Simulation summary

crystal	symmetry	system	functional	remark	enthalpy of formation [eV/atom]	lab value
B1 sodium fluoride	-	-	revPBE+D3(BJ)	-	-2.80	formation enthalpy -576.6 kJ/mol (villiaumite)
Zr2FeB2	P4/mbm	-	PBE+D2	doubtful: it includes the strain energy of another functional's geometry	-0.56	-
2H β-gallium monoselenide	-	2D form, 1L nanosheet	r²SCAN	doubtful: it includes the strain energy of another functional's geometry	-0.69	-
monoclinic ordered Zr$_{0.5}$Ti$_{0.5}$O$_2$	P2$_1$	-	GGA-PBE	-	-3.18	ZrTiO4 (alloy, Pbcn): formation enthalpy -2024 kJ/mol (298.15 K, oxide-melt solution calorimetry)
RuCS	Pmn21	-	GGA-PBE	-	0.32	-
AlIn3B2P2As4	C2	-	PBE+D3(BJ)	doubtful: it includes the strain energy of another functional's geometry	0.05	-
cubic CsRbPdCl$_6$	F-43m	-	PET-OMAD-S+D3(BJ) (machine-learned potential)	-	-1.36	-
orthorhombic ordered VTa$_{0.5}$Nb$_{0.5}$O$_4$	C222	-	SCAN	doubtful: it includes the strain energy of another functional's geometry	-2.82	-
Bi$_4$Sb$_2$S$_9$	-	2D form	BLYP	doubtful: it includes the strain energy of another functional's geometry	-0.23	-
orthorhombic ordered Mg$_{0.6}$Zn$_{0.4}$O	Immm	-	PBE+D3(BJ)	doubtful: it includes the strain energy of another functional's geometry	-2.23	-
monoclinic Ni$_3$Al$_4$	C2/m	-	GGA-PBEsol	-	-0.39	-
orthorhombic ordered Hf$_{0.25}$Ti$_{0.75}$	Imm2	-	PET-OMat-S (machine-learned potential)	-	0.04	-